Simulation summary

In experiments on SnO2 (P42/mnm), a = 4.754 Å (cassiterite). rutile SnO2 (P42/mnm) was studied in RPBE, where its lattice constant a equals 4.875 Å and its lattice constant c equals 3.251 Å.
Within AM05, Cs2W3O9(TeO3) (P63) is found to have an isotropic shear modulus of 24.3 GPa, an isotropic Young's modulus of 62.3 GPa, an isotropic Poisson's ratio of 0.281, an elastic constant C11 of 150 GPa, an elastic constant C12 of 57.8 GPa and an elastic constant C13 of 22.6 GPa.
Within revPBE+D3, Cs2CO3 (P21/c) is found to have a computed band gap of 3.5 eV.
When Na7Co2O6 (C2/c) is measured, the volume is 14.47 Å³/atom (diffraction). Na7Co2O6 (C2/c) was studied in RPBE, where its volume equals 16 Å³ per atom.